First-principles data

[DFT (r2SCAN)] Hf5Sn3 [No. 193]: a-axis lattice constant = 8.406 angstrom, c-axis lattice parameter = 5.707 angstrom [expt.: a = 8.366, c = 5.708 Å (powder X-ray diffraction)]